{"compound": "EuZnIO6", "space_group": "P312, trigonal", "method": "r2SCAN shifted to the HSE06 gap", "onset of direct absorption at 1 per μm [eV]": 2.75, "calculated onset above band gap [eV]": 0.07, "onset of direct absorption at 10 per μm [eV]": 2.77, "direct absorption at 589 nm [per μm]": 0.00, "efficiency of an ideal solar cell 0.5 μm thick by direct absorption [%]": 7.7}
{"compound": "Na4Ag", "space_group": "I4_1/a, tetragonal", "method": "r2SCAN", "resistivity times mean free path along worst axis [×10⁻¹⁶ Ω m²]": 22.1}
{"compound": "Ca5Rh2Au2", "space_group": "Cmce, orthorhombic", "method": "r2SCAN", "permittivity at 633 nm (ε1)": -2.6, "permittivity at 633 nm (ε2)": 14}
{"compound": "Rh9IrZn2", "space_group": "P4/mmm, tetragonal", "method": "r2SCAN", "mean Bader charge (Rh) [e]": -0.10, "mean Bader charge (Ir) [e]": -0.11, "mean Bader charge (Zn) [e]": 0.52}
{"compound": "Sn3Bi", "space_group": "P4/mmm, tetragonal", "method": "r2SCAN+rVV10", "width of hyperbolic range [eV]": 0.00, "mean interband ε2 from 800 to 2500 nm": 64}
{"compound": "CsIn3", "space_group": "I-4m2, tetragonal", "lab value": "volume 34.77 Å³/atom (diffraction)", "method": "r2SCAN", "volume [Å³ per atom]": 35.8}
{"compound": "C30H36B2O4", "space_group": "P-1, triclinic", "method": "r2SCAN+rVV10", "mean Bader charge (C) [e]": 0.01, "mean Bader charge (H) [e]": 0.02, "mean Bader charge (B) [e]": 2.25, "mean Bader charge (O) [e]": -1.37}
{"compound": "Sc3RhO6", "space_group": "R-3, rhombohedral", "method": "r2SCAN + SOC", "valence spin splitting [meV]": 0.00, "valence spin splitting coefficient α [eV Å]": 0.00, "conduction spin splitting [meV]": 0.00, "conduction spin splitting coefficient α [eV Å]": 0.00}
{"compound": "La5Co2Al2", "space_group": "Pbam, orthorhombic", "method": "r2SCAN", "shear modulus [GPa]": 27.8, "Young's modulus [GPa]": 70.2, "Poisson ratio": 0.26, "density [g/cm³]": 6.26, "hydrostatic bulk modulus [GPa]": 47.5, "universal anisotropy index": 0.51}
{"compound": "Ti4ZnGa3", "space_group": "Fmmm", "method": "r2SCAN", "formation energy [eV per atom]": -0.47}
{"compound": "Y8CAs3Te3", "space_group": "R-3m, rhombohedral", "method": "r2SCAN+rVV10", "reflectance (450 nm) [%]": 31, "reflectance (550 nm) [%]": 28, "reflectance (633 nm) [%]": 22, "reflectance (650 nm) [%]": 22}
{"compound": "CaAg(CO3)2", "space_group": "C2/c, monoclinic", "method": "r2SCAN", "volume [Å³ per atom]": 12.3}
{"compound": "Ba5Bi3O11", "space_group": "Amm2, orthorhombic", "method": "r2SCAN", "net magnetic moment [μB per atom]": 0.00}
{"compound": "HfHSeI", "space_group": "R3m", "method": "r2SCAN+rVV10", "mean Bader basin volume (Hf) [Å³]": 12.6, "mean Bader basin volume (H) [Å³]": 6.0, "mean Bader basin volume (Se) [Å³]": 29.7, "mean Bader basin volume (I) [Å³]": 33.8}
{"compound": "ScHf3S6", "space_group": "C2/m", "method": "r2SCAN", "interband ε2 (3 eV)": 3.8, "interband ε2 (5 eV)": 6.5}
{"compound": "Sr5Ta4O15", "space_group": "P-3c1, trigonal", "method": "r2SCAN", "electron mass (in the ab plane) [m_e]": 0.96, "electron mass (along c) [m_e]": 20}
{"compound": "C3H8CoN2O6", "space_group": "P2_12_12_1, orthorhombic", "method": "r2SCAN+U+rVV10", "electrons per atom (filled shells, C 2p)": 1.9, "band centre from the valence band top (filled shells, C 2p) [eV]": -6.61, "electrons per atom (filled shells, O 2p)": 4.8, "band centre from the valence band top (filled shells, O 2p) [eV]": -3.85}
{"compound": "Mn2IBr3", "space_group": "P-3m1, trigonal", "method": "r2SCAN+U+rVV10", "largest spin moment within a sphere [μB]": 4.58}
{"compound": "Ba3Zn4Sn2", "space_group": "C2/m, monoclinic", "method": "r2SCAN", "nearest neighbours (Zn–Zn) [Å]": 2.63, "nearest neighbours (Zn–Sn) [Å]": 2.72, "nearest neighbours (Ba–Zn) [Å]": 3.59}
{"compound": "La6Ir2In", "space_group": "C2/m, monoclinic", "method": "r2SCAN", "states at the Fermi level per eV per atom of its element (La 5d)": 0.73, "states at the Fermi level per eV per atom of its element (La 4f)": 0.095, "states at the Fermi level per eV per atom of its element (Ir 5d)": 0.20, "states at the Fermi level per eV per atom of its element (In 5s)": 0.018, "states at the Fermi level per eV per atom of its element (In 5p)": 0.39}
{"compound": "GdNi2Ga3", "space_group": "P6/mmm, hexagonal", "system": "Mössbauer hyperfine parameters of 155Gd", "method": "r2SCAN", "isomer shift against a source in SmPd3 (Gd) [mm/s]": 0.50, "quadrupole coupling (Gd) [mm/s]": 5.59, "field gradient Vzz (Gd) [×10²¹ V/m²]": 12.7, "field gradient's asymmetry (Gd)": 0.01}
{"compound": "La2RuRhB2N2", "space_group": "P-4m2, tetragonal", "method": "r2SCAN", "mean Bader charge (La) [e]": 1.77, "mean Bader charge (Ru) [e]": -0.35, "mean Bader charge (Rh) [e]": -0.53, "mean Bader charge (B) [e]": 0.68, "mean Bader charge (N) [e]": -2.01}
{"compound": "IrPd3Sn4", "space_group": "Pm, monoclinic", "method": "r2SCAN", "plasma frequency [eV]": 3.93, "rms Fermi velocity [×10⁵ m/s]": 6.62, "resistivity times mean free path [×10⁻¹⁶ Ω m²]": 22.4, "lowest plasma frequency [eV]": 2.89, "highest plasma frequency [eV]": 4.55, "resistivity times mean free path along best axis [×10⁻¹⁶ Ω m²]": 18.3}
{"compound": "Sc6AsN2S3", "space_group": "C2/m, monoclinic", "method": "r2SCAN", "volume [Å³ per atom]": 16.0}